Ga3Ir2Y (space group Cmmm) by DFT (r2SCAN) -> calculated E_gap 0.0 eV
Li3Cr2VO6 (space group C2/m) by r²SCAN+U -> calculated E_gap 1.5 eV
HgIF (space group P-6m2) by hybrid DFT (HSE06) -> calculated E_gap 0.0 eV
Co3Ga2Gd (space group P6/mmm) by DFT (r2SCAN) -> calculated E_gap 0.0 eV
Ca2MgP2 (space group Pmc21) by hybrid DFT (HSE06) -> calculated E_gap 2.0 eV
GeIrMn2 (space group I4/mmm) by DFT (r2SCAN) -> calculated E_gap 0.0 eV
F4Pb (space group I4/mmm) by hybrid DFT (HSE06) -> calculated E_gap 3.9 eV
Li8Sb2Te (space group I4/mmm) by DFT (PBEsol) -> calculated E_gap 0.9 eV
CsCl-type NdTl by DFT (r2SCAN) (remark: 4f levels left out) -> calculated E_gap 0.0 eV
RbCdScF6 (space group F-43m) by DFT (r2SCAN) -> calculated E_gap 6.5 eV
SrPbAu4S4 (space group C2) by hybrid DFT (HSE06) -> calculated E_gap 2.4 eV
CsFeSe2 (space group I-4m2) by hybrid DFT (HSE06) -> calculated E_gap 1.5 eV
IrSeBr (space group P21/m) by hybrid DFT (HSE06) -> calculated E_gap 1.8 eV
La2Rh3Sn5 (space group Ibam) by DFT (PBE) -> calculated E_gap 0.0 eV
Cl2Pb (space group Pca21) by hybrid DFT (HSE06) -> calculated E_gap 4.1 eV [experiment: Cl2Pb (orthorhombic, Pnma): band gap = 4.86 eV (5 K, from n=1 and n=2 excitons, assumed hydrogenic, exciton series)]
BaO6Ta2 (space group P-31m) by G0W0 with spin-orbit coupling -> calculated E_gap 6.6 eV [experiment: BaO6Ta2 (orthorhombic): band gap = 4.1 eV]
OsTaW2 (space group P42/mmc) by DFT (r2SCAN) -> calculated E_gap 0.0 eV
PdSeS (space group P212121) by optB86b-vdW -> calculated E_gap 0.0 eV [experiment: PdSeS (PdS2 type): band gap = 0.65 eV]
B8Fe3Ta7 (space group P6/mmm) by DFT (PBE) -> calculated E_gap 0.0 eV [experiment: band gap = 0 eV (metallic, no gap)]
RbCuZn3S4 (space group R3m) by HSEsol -> calculated E_gap 1.4 eV
antiperovskite AsMg3N by HSEsol -> calculated E_gap 2.3 eV
As2Rb2Sn (space group Ibam) by HSEsol -> calculated E_gap 1.5 eV
GdBeGa (space group P-6m2) by DFT (r2SCAN) -> calculated E_gap 0.0 eV
BaP2O6 (space group Pc) by hybrid DFT (HSE06) -> calculated E_gap 7.2 eV